1. monoclinic Fe₂OF₃ (space group C2/m), transition: Curie: r2SCAN+U fit to orders, Monte Carlo T_C (energy-mapping method) 211 K
2. monoclinic Hf₃BN (space group P2₁/m): DFT (r2SCAN) average volume per atom 14.4 Å^3/atom
3. tetragonal MnZnSn intermetallic (space group P4/nmm): DFT (r2SCAN) magnetic moment per atom 0.00 μB per atom
4. trigonal lithium cobalt indium sulfide (LiCo₂InS₄) (space group P-3m1): r2SCAN+rVV10 average volume per atom 18.4 Å^3/atom
5. tetragonal CuU₂P₃S (space group P4/nmm): DFT (r2SCAN) calculated density 8.59 g/cm³, ΔE vs. competing phases 8 meV atom⁻¹, cohesive energy 5.08 eV atom⁻¹, DOS(E_F) 0.48 per eV per atom
6. sinoite (Si₂ON₂): r2SCAN+rVV10 magnetic moment per atom 0.00 μB per atom
7. tetragonal NaBa₂Cd₆ intermetallic (space group I4₁/amd): DFT (r2SCAN) average volume per atom 28.9 Å^3/atom
8. Sr3Fe4O8Cl2 (space group C2/m): DFT (r2SCAN) calculated min. direct gap 2.41 eV
9. tetragonal potassium strontium ruthenium oxide (KSrRuO₄) (space group P4/nmm), double counting: following, kelvin: 600: PBEsol+DMFT at 600 K, paramagnetic calculated energy gap of the paramagnetic state from dynamical mean-field theory 0.0 eV, maximum single-axis long-lived local moment of the paramagnetic phase from DMFT 2.0 μB, largest unscreened (instantaneous) local moment along one axis within DMFT 2.42 μB
10. rhombohedral cesium antimonide (Cs₃Sb₇) (space group R3m): r2SCAN+rVV10 calculated density 4.23 g/cm³, ΔE vs. competing phases 108 meV atom⁻¹, cohesive energy 2.49 eV atom⁻¹
11. orthorhombic chromium oxide (Cr₂O₃) (space group P2₁2₁2₁): r2SCAN+U calculated min. direct gap 2.23 eV [experimental value: Cr2O3 (corundum, R-3c): smallest direct gap = 3.2 eV (film, 300 K, UV-Vis-IR absorption)]
12. monoclinic Tl₃SbTeSe₂ (space group P2₁): r2SCAN+rVV10 magnetic moment per atom 0.00 μB per atom
13. hexagonal Gd₅Sn₃ intermetallic (space group P6₃/mcm): DFT (r2SCAN) largest site-resolved magnetic moment 7.39 μB, μ_0M_s 1.87 T, magnitude of the spin polarization at the Fermi level 82 %, ferromagnetic stabilization energy relative to the lowest competing magnetic order 55 meV per magnetic atom
14. CuFe3O6 (space group C2): DFT (r2SCAN) ΔH_f -1.38 eV atom⁻¹
15. monoclinic MnSO₄·H₂O (space group C2/c): r2SCAN+U ΔH_f -1.62 eV atom⁻¹ [experimental value: formation enthalpy = -1376 kJ/mol for MnH2SO5 (298.15 K, compiled experimental value)]
16. orthorhombic CuGe₄P₃ (space group C222₁): DFT (r2SCAN) calculated electronic band gap 0.00 eV
17. quadruple perovskite Fe₄Cu₃HoO₁₂: r2SCAN linear response, mean field molecular-field Néel point from a linear-response calculation 845 K
18. NaOs2O6 (space group Fm-3m): DFT (r2SCAN) ΔH_f -1.25 eV atom⁻¹
19. hexagonal manganese beryllium silicide (Mn₂Be₃Si) (space group P6₃/mmc): DFT (PBE) largest site-resolved magnetic moment 1.81 μB, μ_0M_s 0.72 T, magnitude of the spin polarization at the Fermi level 32 %, ferromagnetic stabilization energy relative to the lowest competing magnetic order 44 meV per magnetic atom
20. ZnFe5O8 (space group F-43m), transition: Curie: r2SCAN+U fit to orders θ_CW (fit to energies of magnetic configurations) -233 K, spin-wave bandwidth from exchange constants fitted to magnetic orderings 79 meV, spin stiffness D (fit to magnetic orderings) 44 meV Å²
21. rhombohedral radium thulium oxide (Ra₃Tm₄O₉) (space group R-3): DFT (r2SCAN) average volume per atom 16.7 Å^3/atom
22. rhombohedral BaSiF₆ (space group R-3m): hybrid DFT (HSE06) calculated min. direct gap 10.04 eV, calculated density 4.35 g/cm³, ΔE vs. competing phases -121 meV atom⁻¹ [experimental value: density = 4.29 g/cm³ (rhombohedral)]
23. Ca2AlTaO6 (space group R-3): hybrid DFT (HSE06) calculated min. direct gap 5.93 eV, calculated density 5.75 g/cm³, ΔE vs. competing phases 9 meV atom⁻¹
24. CuAs2Cl (space group P21/m): DFT (r2SCAN) ΔH_f -0.33 eV atom⁻¹
25. monoclinic thallium copper manganese fluoride (TlCuMnF₆) (space group C2/c): DFT (r2SCAN) transport spin polarization for the optimal current direction 0.0 %, largest altermagnetic splitting between spin-up and spin-down bands 0.00 eV, average altermagnetic (AM) splitting of opposite-spin bands 0.000 eV
26. orthorhombic Rb₃Mg₂HgBi₃ intermetallic (space group Pmmn): r2SCAN+rVV10 calculated density 5.95 g/cm³, ΔE vs. competing phases 27 meV atom⁻¹, cohesive energy 2.12 eV atom⁻¹
27. rhombohedral sodium gold selenide (Na₃AuSe₂) (space group R-3c): r2SCAN+rVV10 K_0 28 GPa
28. tetragonal Rb₃SiF₇ (space group P4/mbm): PBE0 calculated electronic band gap 8.64 eV
29. monoclinic rubidium tungsten oxide (Rb₂WO₄) (space group C2/m): DFT (LDA) ΔH_f -2.41 eV atom⁻¹
30. rhombohedral lithium zinc fluoride (Li₄ZnF₆) (space group R3): DFT (r2SCAN) calculated electronic band gap 6.87 eV
31. ZrTi2As2 (space group Pnma): DFT (r2SCAN) calculated density 6.30 g/cm³, cohesive energy 5.24 eV atom⁻¹, DOS(E_F) 0.542 per eV per atom
32. Cs2CaSbI (space group P4/nmm): optB86b-vdW (remark: the crystal is unstable) energy required to liberate iodine as a solid 3.06 eV per I atom